| Formula | Space group | System | expt. | Theory | Remark | Result |
|---|---|---|---|---|---|---|
| fluorite-type CoSi2 | - | - | Young's modulus = 160 GPa, C11 = 225 GPa (single crystal, 298 K, ultrasonic), C12 = 138 GPa (single crystal, 298 K, ultrasonic) | GGA-PBE | - | N(E) within ~0.2 eV of EF 0.354 states/eV per atom; average electron speed at the Fermi level 7.316 10⁵ m/s; VRH shear modulus G 64.49 GPa; aggregate Young's modulus Y (VRH) 172.8 GPa; elastic constant C11 236.3 GPa; elastic constant C12 150.7 GPa |
| monoclinic CoLu2Ge2 | C2/m, monoclinic | - | - | GGA-PBE | - | magnetization M 0.00 μ_B/atom |
| orthorhombic ordered In0.25Ga0.75P0.25As0.75 | Pmm2, orthorhombic | - | - | GGA-PBE | - | mean atomic volume 24.4 A^3/atom |
| orthorhombic ordered Hf0.25Zr0.75O2 | C222, orthorhombic | - | - | HSE06@PBE | - | computed minimum direct energy gap 5.992 eV |
| trigonal Hg5CoO6 | P3m1, trigonal | - | - | LDA | doubtful: it includes the strain energy of another functional's geometry | formation energy from the elements -0.41 eV per atom |
| rhombohedral GaP | R-3m, rhombohedral | +0.75% isotropic strain within the (0001) plane | unstrained GaP (zincblende, F-43m): static permittivity = 11.1 (300 K) | GGA-PBEsol | doubtful | static relative permittivity 13.9 |
| WTiSe2Te2 | P3m1 | - | - | r2SCAN+D3(BJ) | - | mean atomic volume 23.8 A^3/atom |
| B2 ZrCu | - | +2% isotropic strain within the (111) plane | unstrained ZrCu (amorphous): density = 7.3 g/cm³ (metallic glass); unstrained ZrCu (CsCl type, Pm-3m): a = 3.262 Å | GGA-PBEsol | - | lattice constant a 3.250 angstrom; crystal density 7.492 g/cc; ⟨dNN⟩ 2.743 angstrom; minimum first-shell distance around Cu 2.743 angstrom; longest Cu–neighbour distance in the first coordination sphere 2.839 angstrom; lattice strain perpendicular to the (111) planes -1.856 % |
| trigonal ordered In0.5Ga0.5Se0.75Te0.25 | P3m1, trigonal | +1.2% shear, axes [11-20] and [0001] | - | PBE+D3(BJ) | - | ⟨dNN⟩ 2.605 angstrom; minimum first-shell distance around Te 2.791 angstrom; longest Te–neighbour distance in the first coordination sphere 2.792 angstrom |
| orthorhombic CdNaSb | Pnma, orthorhombic | +0.8% isotropic strain within the (001) plane | - | MACE-MPA-0 (machine-learned potential) | - | mean atomic volume 27.7 A^3/atom |
| hexagonal MoZrN2 | P-6m2, hexagonal | - | - | PET-MAD-S 1.6 (machine-learned potential) | - | VRH shear modulus G 144.8 GPa; aggregate Young's modulus Y (VRH) 363.2 GPa; elastic constant C11 437.6 GPa; elastic constant C12 179.8 GPa; elastic constant C13 120.6 GPa; elastic constant C33 499.8 GPa |
| orthorhombic SiO2 | Pna21, orthorhombic | +1.2% uniaxial deformation along [010] | unstrained SiO2 (P3221): volume = 12.54 Å³/atom (diffraction) | non-SCC DFTB (tight binding) | - | mean atomic volume 14.1 A^3/atom |
| monoclinic NiPdPt2Ge4 | Pm, monoclinic | -1.5% uniaxial deformation along [001] | - | GGA-PBEsol | - | N(E) within ~0.2 eV of EF 0.276 states/eV per atom; elastic strain energy 1.492 meV per atom; uniaxial tensile stress (negative in compression) -2.016 GPa |
| tetragonal NbSnSr2O6 | P4/mmm, tetragonal | - | - | MACE-MPA-0 (machine-learned potential) | - | formation energy from the elements -2.61 eV per atom |
| tetragonal InAu | P4/mmm, tetragonal | relaxed from Cmmm | - | GGA-PBE | - | crystal density 12.13 g/cc; ⟨dNN⟩ 3.009 angstrom; lattice constant a 3.767 angstrom; unit-cell parameter c 3.009 angstrom; min. NN distance for Au 3.009 angstrom |
| tetragonal TiCuRbN2 | P-4m2, tetragonal | - | - | r²SCAN | - | computed energy band gap 1.02 eV |
| MnP-type NiSi | Pnma, orthorhombic | - | - | r2SCAN+rVV10 | - | N(E) within ~0.2 eV of EF 0.251 states/eV per atom |
| orthorhombic Al2B2N3As | Pmm2, orthorhombic | P = 6 GPa | - | rev-vdW-DF2 | - | computed energy band gap 0.44 eV |
| rhombohedral Zr4HfC2N3 | R3m, rhombohedral | P = 8 GPa | - | PET-MAD-S 1.6 (machine-learned potential) | - | mean atomic volume 12.0 A^3/atom |
| trigonal As2SbTe3 | P3m1, trigonal | - | - | PBE+D3(BJ) | - | formation energy from the elements -0.03 eV per atom |
| MnCo3 | P4/mmm | -1% biaxial strain in the (001) plane | unstrained Co0.75Mn0.25 (alloy, Fm-3m): saturation moment per atom = 0.5 μB (magnetisation) | revPBE | - | magnetization M 2.16 μ_B/atom |
| GeSc2SeTe3 | - | sheet | - | LDA+SOC | doubtful | vacuum work function 4.93 eV |
| tetragonal HgCd2Te3 | I-4m2, tetragonal | -2.4% isotropic strain within the (001) plane | - | PET-OMAD-S (machine-learned potential) | - | elastic strain energy 4.386 meV per atom; ⟨σ∥⟩ (tension positive) -0.884 GPa |
| TiCo2Al | P4/mmm | - | - | GGA-PBE | - | lattice constant a 2.946 angstrom; unit-cell parameter c 5.769 angstrom; crystal density 6.393 g/cc; ⟨dNN⟩ 2.532 angstrom; minimum first-shell distance around Al 2.536 angstrom; longest Al–neighbour distance in the first coordination sphere 2.536 angstrom |
| orthorhombic Ga3Au3Sb2 | Pmm2, orthorhombic | - | - | PET-OMAD-S (machine-learned potential) | - | formation energy from the elements -0.04 eV per atom |
| orthorhombic LaSi6 | Cmcm, orthorhombic | - | - | PW91 | - | N(E) within ~0.4 eV of EF 0.427 states/eV per atom |
| rhombohedral HfCs4GeCl12 | R-3m, rhombohedral | - | - | GGA-PBEsol | - | effective mass of electrons 1.06 m_e |
| tetragonal WLi4O4 | I4/m, tetragonal | - | - | GGA-PBEsol | - | lattice constant a 7.588 angstrom; unit-cell parameter c 3.230 angstrom; crystal density 4.923 g/cc; ⟨dNN⟩ 1.909 angstrom; minimum first-shell distance around Li 1.908 angstrom; longest Li–neighbour distance in the first coordination sphere 2.038 angstrom |
| RuNiGe2 | Pmn21 | -2% biaxial strain in the (010) plane | - | GGA-PBEsol | - | elastic strain energy 7.443 meV per atom; ⟨σ∥⟩ (tension positive) -3.961 GPa |
| alpha-Ta | - | - | - | GGA-PBE | - | N(E) within ~0.2 eV of EF 1.355 states/eV per atom; average electron speed at the Fermi level 5.842 10⁵ m/s |
| orthorhombic HfCe2O6 | Immm, orthorhombic | +2% uniaxial deformation along [100] | - | GGA-PBEsol | - | computed minimum direct energy gap 1.979 eV |
| W3MoO12 | Pmm2 | - | - | HSE06@PBE | - | computed minimum direct energy gap 1.978 eV |